DFT results

SbPO₄, atomically thin sheet; HSE06@PBE; E_vac − E_CBM 1.72 eV
orthorhombic MgGeN2 (space group Pna21), (100) surface, 5.5 Å film; DFT (PBEsol); average nearest-neighbor distance 1.825 Å; vertical distance between the film's topmost and bottommost nuclei 3.760 Å; minimum interatomic distance 1.764 Å
NbWMoSi₆ (space group Fmm2); PET-OMAD-S (machine-learned potential); lowest optical phonon frequency at Γ (imaginary shown as negative) 150.4 cm^-1
TlAuP₂ (space group R3m), (112̄0)-oriented surface, 6.1 Å slab; PBE+D3; computed band gap 0.00 eV
GeBiSb₃Te₇ (space group P3m1), Sb_Te⁰ (site 7 of 7), 36-atom simulation cell, with respect to the elemental phases; PET-OMat-S (machine-learned potential) (remark: doubtful: it includes the strain energy of another functional's geometry); E_f 0.34 eV
B20-type MnGe; DFT (PBE); highest spin moment of any atom 2.168 μ_B; vs experimental value: ordered moment = 1.81 μB (for Mn, in a model of a helix of constant moment, at 1.8 K, by neutron diffraction, on a powder)
InGa₂Al₃P₃As₃ (space group Cm); PBEsol+D3(BJ); computed band gap 1.28 eV
NbVO₅ (space group Cm), (010)-oriented surface, 3.7 Å slab; DFT (PBE); average nearest-neighbor distance 1.744 Å; vertical distance between the film's topmost and bottommost nuclei 2.745 Å; minimum interatomic distance 1.611 Å